DFT results

When trigonal Hf<sub>2</sub>WS<sub>3</sub>Te<sub>3</sub> (space group #156) is calculated with DFT (LDA) (remark: doubtful: it includes the strain energy of another functional's geometry), the ΔE<sub>f</sub> is -0.8 eV per atom.
When monoclinic Nb<sub>4</sub>Co<sub>3</sub>Ir<sub>5</sub> (space group #10) is calculated with DFT (LDA), the net magnetization is 0.0 μB/atom.
When monoclinic InAgSe<sub>2</sub> (space group #10) is calculated with vdW-DF2, the calculated E<sub>g</sub> is 0.0 eV. In the lab, InAgSe2 (I-42d) shows a band gap of 1.18 eV.
When Mg2Si (space group Fm-3m) is calculated with DFT-r2SCAN (remark: without LO-TO splitting), the ω<sub>max</sub>(Γ) is 286 cm⁻¹. When Mg2Si (Fm-3m) is measured, the highest zone-centre phonon is 266.9 cm⁻¹ (300 K, infrared-active TO mode).
When cubic InZn (space group #227) is calculated with DFT (LDA), the density of electronic states g(E) within roughly 0.2 eV on either side of the Fermi level is 0.367 states/eV per atom.
We ran DFT-r2SCAN on tetragonal TiAu<sub>4</sub>Al<sub>3</sub> (space group #123) and found that its volumetric mass density is 11.70 g/cm^3, its average nearest-neighbor distance ⟨d<sub>NN</sub>⟩ is 2.757 angstrom, its lattice constant a is 4.335 angstrom, its unit cell dimension c is 6.922 angstrom and its mean distance d<sub>avg</sub> of the 8 nearest atoms from the Au site is 2.774 angstrom.
When rhombohedral InAl<sub>4</sub>PAs<sub>4</sub> (space group #160) (+1% biaxial strain in the (0001) plane) is calculated with DFT-r2SCAN, the average volume per atom is 24 Å^3/atom.
When NbTa2Mo (space group F-43m) is calculated with DFT-r2SCAN, the average volume per atom is 17 Å^3/atom.